With r2SCAN, we obtain for SnSi3C2Ge2 (Cmm2, orthorhombic) an atomic volume of 16.3 A^3/atom. With PET-OMat-S (machine-learned potential), we obtain for Mg2CdZnO4 (P3m1, trigonal) (ε_biax = +2% in the (11-20) plane) a minimum optical phonon frequency ω_min at the Γ point (imaginary modes negative) of 59.11 cm⁻¹. With PBE, we obtain for RuPtGeSi (P21) a shortest center-to-vertex distance in the Ge coordination polyhedron of 2.563 Å and a largest Ge–ligand distance in the first coordination shell of 3.168 Å. Calculations on SnTi3O8 (P3m1, trigonal) with HSEsol yield a computed band gap Eg of 4.95 eV. Calculations on Sr2TiNbO6 (P4/mmm) (+3% biaxial strain in the (001) plane) with r2SCAN yield a density of states N(E) averaged over approximately EF ± 0.2 eV of 0.236 states/eV per atom, a strain energy Es of 26.01 meV per atom and a half-trace of the in-plane stress tensor (compression negative) of 10.27 GPa. Calculations on Sr2HfZrO6 (Fm-3m, cubic) with HSE06@PBE yield a computed direct gap Eg,dir of 5.393 eV. With PBEsol, we obtain for Tl3BiSbCl9 (P3m1, trigonal) an electron band mass of 0.94 mₑ. Calculations on CdZnTe2 (P3m1, trigonal) (uniaxial [11-20] strain of +1.5%) with PET-MAD-S 1.6 (machine-learned potential) yield an atomic volume of 31.9 A^3/atom. In the lab, MnI2 (P-3m1) shows a band gap of 4.4 eV (film, 1 layer, scanning tunnelling microscopy and spectroscopy). Calculations on MnI2 (C2/m) (-0.8% uniaxial strain along [010]) with LDA yield a computed band gap Eg of 0.82 eV. Calculations on Eu2In2O5 (Pbam, orthorhombic) with PBE+U yield an atomic volume of 15.9 A^3/atom. With MACE-MPA-0 (machine-learned potential), we obtain for GeAl2HfO6 (P4/mmm, tetragonal) a bulk modulus of 210 GPa. Calculations on WSSe (P-3m1, trigonal) with PET-OMAD-S+D3(BJ) (machine-learned potential) yield an atomic volume of 17.7 A^3/atom. Experiment gives Au (Fm-3m) a shear modulus of 28 GPa (hard), a Young's modulus of 78 GPa (293 K), a C11 of 192.3 GPa (fcc, 298 K) and a C12 of 161 GPa (single crystal, 298 K). Calculations on Au (Fm-3m) with LAK yield a density of states N(E) averaged over approximately EF ± 0.2 eV of 0.279 states/eV per atom, a mean magnitude of the group velocity on the Fermi surface of 14.31 10⁵ m/s, a Hill shear modulus of 11.44 GPa, a Hill-averaged Young's modulus of 33.06 GPa, a second-order elastic constant C11 of 109.5 GPa and a second-order elastic constant C12 of 95.03 GPa. In the lab, Ni (Fm-3m) shows a volume of 10.94 Å³/atom (293 K, diffraction). With PBE, we obtain for fcc nickel (in the ferromagnetic phase) an atomic volume of 10.9 A^3/atom. Calculations on MgGe2SiO5 (P3m1, trigonal) with rVV10 (remark: doubtful: the gap is so narrow that the bands may be inverted) yield an electron band mass of 0.72 mₑ. Calculations on SiGe9 (Imm2) with PET-OMat-S (machine-learned potential) yield a minimum optical phonon frequency ω_min at the Γ point (imaginary modes negative) of 65.64 cm⁻¹. With PET-OMAD-S+D3(BJ) (machine-learned potential), we obtain for zinc-blende tin carbide an atomic volume of 15.6 A^3/atom. Calculations on ReSSe (P-1, triclinic) (ε_biax = +2% in the (001) plane) with PBE+D3(BJ) yield a lattice parameter along the a axis of 6.592 Å, a b lattice parameter of 6.695 Å, a unit cell dimension c of 6.847 Å, a ρ_calc of 8.506 g/cm³, a nearest-neighbor distance averaged over all atoms of 2.422 Å and a shortest center-to-vertex distance in the Se coordination polyhedron of 2.472 Å. Calculations on cubic vanadium nitride with LDA yield a density of states N(E) averaged over approximately EF ± 0.2 eV of 0.774 states/eV per atom and a mean magnitude of the group velocity on the Fermi surface of 4.563 10⁵ m/s. When PbHfO3 (perovskite, Pbam) is measured, the band gap is 3.4 eV (optical measurement). With HSE06, we obtain for lead hafnate (I4/m, tetragonal) a computed band gap Eg of 3.45 eV. Calculations on CaZrRh2In10 (Pmmm) (-2.4% uniaxial strain along [001]) with PET-MAD-S 1.6 (machine-learned potential) yield a strain energy Es of 3.969 meV per atom and an applied uniaxial stress (σ > 0 for tension) of -2.338 GPa. With PBE, we obtain for cesium fluorosilicate (Fm-3m, cubic) (at the lattice parameters of Rb2SiF6) a nearest-neighbor distance averaged over all atoms of 2.020 Å and an avg. NN distance at the Cs site (12 neighbors) of 3.086 Å. With r2SCAN, we obtain for Sc4InN5 (R-3m, rhombohedral) (ε_biax = +1% in the (0001) plane) an atomic volume of 11.9 A^3/atom. With r2SCAN, we obtain for In2AlN3 (Immm) a ρ_calc of 7.325 g/cm³, a nearest-neighbor distance averaged over all atoms of 2.167 Å, a lattice parameter along the a axis of 3.135 Å, a b lattice parameter of 4.529 Å, a unit cell dimension c of 9.537 Å and an avg. NN distance at the In site (6 neighbors) of 2.290 Å. With PBEsol, we obtain for HfWO5 (Pm) an electron band mass of 0.62 mₑ. In the lab, unstrained MgO (cubic, Fm-3m) shows a band gap of 7.5 eV. Calculations on periclase (magnesium oxide) (+1.6% biaxial strain in (111), no Poisson relaxation) with PBEsol yield a computed band gap Eg of 4.23 eV. With PBE, we obtain for PbTiO2Te (I4mm) (at 5 GPa) a density of states N(E) averaged over approximately EF ± 0.2 eV of 0.263 states/eV per atom. Calculations on TaRhCo2 (P4/mmm, tetragonal) (+1.5% biaxial strain in (100), no Poisson relaxation) with PBEsol yield a nearest-neighbor distance averaged over all atoms of 2.617 Å, a shortest center-to-vertex distance in the Ta coordination polyhedron of 2.617 Å and a largest Ta–ligand distance in the first coordination shell of 2.639 Å. With EAM (force field), we obtain for CuAl3 (C2/m, monoclinic) (uniaxial strain ∥ [100]: +2.4%, transverse dimensions constant) a minimum optical phonon frequency ω_min at the Γ point (imaginary modes negative) of 142.7 cm⁻¹. Calculations on Hf3WO8 (Cmmm) (-0.5% biaxial strain in the (001) plane) with PBE yield a strain energy Es of 0.760 meV per atom and a half-trace of the in-plane stress tensor (compression negative) of -1.641 GPa. With r2SCAN, we obtain for SnGeSi2O8 (C2, monoclinic) (ε_biax = -3% in the (001) plane) a computed band gap Eg of 4.12 eV. With rev-vdW-DF2, we obtain for WMoP2Br2 (P-6m2, hexagonal) an atomic volume of 18.6 A^3/atom.